## rhombohedral ordered Sc0.8In0.2N (R-3m, rhombohedral), +3% biaxial strain in the (0001) plane, other dimensions held
DFT-r2SCAN results
electron effective mass: 0.44 m_0

## tetragonal C2 Mo1 Ta1 (P4/mmm, tetragonal)
PET-OMat-S (machine-learned potential) results
remark: without LO-TO splitting
maximum zone-center phonon frequency (no LO-TO splitting): 563 cm⁻¹

## monoclinic Li3 Nb2 O9 Ta1 (Cm, monoclinic)
HSE06@PBE results
calculated E_g (direct): 5.205 eV

## rhombohedral Gd1 O1 P1 Zn1 (R-3m, rhombohedral), +1% uniaxial strain along [1-100]
DFT-PBEsol results
highest spin moment of any atom: 6.763 μ_B
strain energy E_s: 0.771 meV per atom
stress along the uniaxial loading direction (positive for tension): 1.589 GPa

## zinc blende MgTe
PET-OMat-S (machine-learned potential) results
K_0: 30 GPa

## trigonal Mo2 S7 Se1 W2 (P3m1, trigonal)
GW (G0W0@PBE) results
calculated E_gap: 1.06 eV

## rhombohedral In2 N4 Sc1 Y1 (R-3m, rhombohedral), -4.5% uniaxial strain along [11-20]
DFT-r2SCAN results
strain energy E_s: 26.47 meV per atom
stress along the uniaxial loading direction (positive for tension): -15.32 GPa

## BaYMn2O5 (P4/mmm), +2.4% uniaxial strain along [001], other dimensions held
BLYP results
remark: not the ground state
average DOS within approximately ±0.2 eV of the Fermi level: 0.258 states/eV per atom
spin polarization P close to the Fermi level: 23.99 %
highest spin moment of any atom: 3.671 μ_B
experimental value: unstrained BaYMn2O5 (P4/nmm): ordered moment = 2.91 μB (for Mn, powder neutron diffraction)

## tetragonal Ba2 O6 Sn1 Ti1 (P4/mmm, tetragonal), +3% biaxial strain in the (110) plane
optB88-vdW results
calculated E_g (direct): 2.599 eV

## cubic Cr3 Ge1 (Pm-3m, cubic), -1.5% biaxial strain in the (111) plane
DFT-PBE results
volume per atom: 12.2 Å³ per atom

## Hf1 Se2, ultrathin sheet
DFT-PBE results
electron effective mass: 0.34 m_0

## Na4MgAu (I422)
DFT-PBEsol results
formation energy per atom: -0.09 eV atom⁻¹

## S4 Se2 W3, ultrathin sheet, +4.5% biaxial strain in its plane
MACE-MPA-0 (machine-learned potential) results
strain energy E_s: 50.50 meV per atom
mean in-plane stress (σ_xx + σ_yy)/2 (negative in compression): 5.508 N/m

## tetragonal O6 Pb2 Sn1 Ti1 (I4mm, tetragonal), +1.5% biaxial strain in the (001) plane, other dimensions held
DFT-PBE results
mean nearest-neighbour (NN) spacing: 2.048 Å
distance from oxygen to the closest atom in its first coordination shell: 1.725 Å
distance from O to its farthest first-shell neighbor: 2.097 Å

## Ni2AgGe (Fm-3m)
MACE-MPA-0 (machine-learned potential) results
volume per atom: 13.4 Å³ per atom

## trigonal C3 Si2 Sn1 (P3m1, trigonal), -1% biaxial strain in the (0001) plane
revTPSS results
strain energy E_s: 3.470 meV per atom
mean in-plane normal stress in the tension-positive convention: -4.409 GPa

## trigonal As1 Bi1 K2 S6 Sn1 (P3, trigonal), +3% biaxial strain in the (0001) plane
DFT-r2SCAN results
strain perpendicular to the (0001) plane: -1.232 %

## hexagonal Pb1 S1 (P6_3mc, hexagonal)
SevenNet-0 (machine-learned potential) results
volume per atom: 33.5 Å³ per atom
experimental value: Pb1 S1 (Fm-3m): volume = 26.15 Å³/atom (diffraction)

## orthorhombic Al1 B1 N1 Sb1 (Pmm2, orthorhombic)
PBE+D3(BJ) results
calculated E_gap: 0.00 eV

## MoAs2 (I4/mmm)
PBE+D3(BJ) results
volume per atom: 15.7 Å³ per atom
experimental value: MoAs2 (C2): volume = 16.77 Å³/atom (diffraction)

## monoclinic S2 Se4 Sn2 V1 (C2/m, monoclinic)
PBE+D3(BJ) results
formation energy per atom: -0.45 eV atom⁻¹

## Li2S (Pn-3m)
DFT-PBEsol results
calculated E_g (direct): 3.058 eV

## trigonal Ag2 Au9 In3 Ni1 (P3m1, trigonal)
MACE-MPA-0 (machine-learned potential) results
formation energy per atom: -0.02 eV atom⁻¹

## trigonal Al1 As4 B1 In2 (P3m1, trigonal)
GFN1-xTB (tight binding) results
volume per atom: 21.8 Å³ per atom